| compound | space group | system | theory | remark | result | measured |
|---|---|---|---|---|---|---|
| Al2CoPt | P21 | uniaxially strained by -0.75% along [100] | HSE06 | doubtful | V/N 13.6 A^3/atom | - |
| Ag4F3H | Pm-3m | - | PET-MAD-S 1.6 (machine-learned potential) | - | formation enthalpy -0.72 eV atom⁻¹ | - |
| C5H12Te4 | I-4 | - | r²SCAN+rVV10 | doubtful | average electron effective mass 1.03 m_e | - |
| Nb2SSe9Sn3 | P3m1 | - | r²SCAN+rVV10 | - | DOS near EF (about ±0.4 eV) 0.282 states/eV per atom | - |
| TiSi2-type titanium digermanide | - | uniaxially strained by +3% along [100] | HSE06 | - | V/N 16.0 A^3/atom | unstrained TiGe2 (Fddd): volume 15.97 Å³/atom (diffraction) |
| Co3IrNi2Ru2 | Pmmm | +0.75% (001) biaxial strain | PBEsol | - | a-axis length 3.602 Å; unit-cell parameter b 3.631 Å; lattice parameter c 7.160 Å; ρ 12.21 g/cm³; mean distance to the closest neighbouring atom 2.516 Å; min. Ni–1NN distance 2.496 Å | - |
| CaGe4LaRu4 | P4/mmm | at the lattice parameters of CaLaCo4Ge4 | r2SCAN | - | DOS near EF (about ±0.2 eV) 0.639 states/eV per atom | - |
| Pb2Si13Sn | P-42m | - | PBEsol | - | Voigt–Reuss–Hill shear modulus 44.70 GPa; polycrystalline Young's modulus (Hill) 112.0 GPa; elastic constant C11 120.0 GPa; elastic constant C12 53.62 GPa; elastic constant C13 53.35 GPa; elastic constant C33 120.9 GPa | - |
| BrIrTe | P3m1 | - | r²SCAN+rVV10 | - | elastic constant C13 18.41 GPa; elastic constant C33 25.33 GPa; elastic constant C44 9.40 GPa; Poisson's ratio (Voigt–Reuss–Hill average) 0.276 | - |
| F6NiV | R-3 | - | CHGNet 0.3.0 (machine-learned potential) | not the ground state | bulk modulus B 21 GPa | - |
| F2I4K2Pb | I4/mmm | - | r2SCAN | - | average electron effective mass 0.35 m_e | - |
| AlBaCuS3 | Cmcm | - | r2SCAN | - | average electron effective mass 0.36 m_e | - |
| Co2GaPtSc4 | R-3m | - | PBEsol+DMFT | - | largest local d moment surviving at long times in the paramagnet 0.677 μ_B; highest instantaneous on-site magnetic moment of the d electrons 1.554 μ_B; quasiparticle mass renormalization 2.040 | - |
| Pb3Ni2S5 | Cmmm | - | BEEF-vdW | doubtful: it includes the strain energy of another functional's geometry | formation enthalpy -0.31 eV atom⁻¹ | - |
| AsBiIn3Na2Rb | P3m1 | - | PET-MAD-S 1.6 (machine-learned potential) | - | elastic constant C11 -92.42 GPa; elastic constant C12 141.8 GPa; elastic constant C13 2.70 GPa; elastic constant C33 38.22 GPa; elastic constant C44 -17.98 GPa | - |
| C2H2BClF3N | P-1 | - | rVV10 | doubtful | hole effective mass mh* harmonically averaged over directions 4.304 m_e | - |